DFT results

crystal	space group	system	method	remark	result	lab value
ordered Ga<sub>0.5</sub>Al<sub>0.5</sub>N	No. 156	(11-20) biaxial strain, ε<sub>∥</sub> = -2.4%, ε<sub>⊥</sub> = 0	PBE0@PBE	-	computed band gap E<sub>g</sub> 4.92 eV	-
In<sub>2</sub>SbCl	No. 31	under uniaxial strain of +1% in the [010] direction	PBEsol	without LO-TO splitting	top zone-centre optical mode 215 1/cm	-
defect chalcopyrite In<sub>2</sub>CdTe<sub>4</sub>	No. 82	-	WC	-	computed minimum vertical band gap 0.765 eV	smallest direct gap = 1.25 eV
Ta<sub>5</sub>Zr<sub>2</sub>TiSi<sub>4</sub>	No. 35	-	PBEsol	-	computed band gap E<sub>g</sub> 0.00 eV	-
NiTiZr<sub>2</sub>Si<sub>4</sub>	No. 6	under biaxial strain of -1% in the (010) plane	PBE	-	density of electronic states g(E) within roughly 0.2 eV on either side of the Fermi level 0.526 states/eV per atom	-
SnHfS<sub>4</sub>	No. 164	(0001) biaxial strain, ε<sub>∥</sub> = +1.6%, ε<sub>⊥</sub> = 0	LDA	-	computed minimum vertical band gap 1.532 eV	-
CuCoSbP	No. 156	under biaxial strain of +1% in the (11-20) plane	PBE	-	density of electronic states g(E) within roughly 0.2 eV on either side of the Fermi level 0.536 states/eV per atom; Fermi-surface average of v<sub>F</sub> 4.987 10⁵ m/s; strain energy per atom 1.253 meV per atom; average in-plane stress (σ<sub>xx</sub> + σ<sub>yy</sub>)/2 (tensile > 0) 1.305 GPa	-
tetragonal perovskite TiBaO<sub>3</sub>	-	-	HSEsol	-	computed minimum vertical band gap 3.758 eV	smallest direct gap = 3.05 eV (298 K, optical absorption)
Ti<sub>3</sub>SiO<sub>8</sub>	No. 10	(001) biaxial strain, ε<sub>∥</sub> = -3.6%, ε<sub>⊥</sub> = 0	LAK	-	direction-averaged hole mass m<sub>h</sub> (harmonic mean) 3.200 m0	-
HgBr	No. 139	under +2.25% shear between [110] and [001]	LDA	-	electron effective mass 0.34 m0	-
AlGa<sub>2</sub>PAs<sub>2</sub>	No. 5	(001) biaxial strain, ε<sub>∥</sub> = +2.25%, ε<sub>⊥</sub> = 0	PBEsol	-	direction-averaged hole mass m<sub>h</sub> (harmonic mean) 0.139 m0; strain energy per atom 10.80 meV per atom; average in-plane stress (σ<sub>xx</sub> + σ<sub>yy</sub>)/2 (tensile > 0) 3.474 GPa	-
wurtzite InSb	No. 186	-	PET-OMat-S+D3(BJ) (machine-learned potential)	-	atomic volume 35.1 Å³ per atom	InSb (F-43m): volume = 33.85 Å³/atom (diffraction)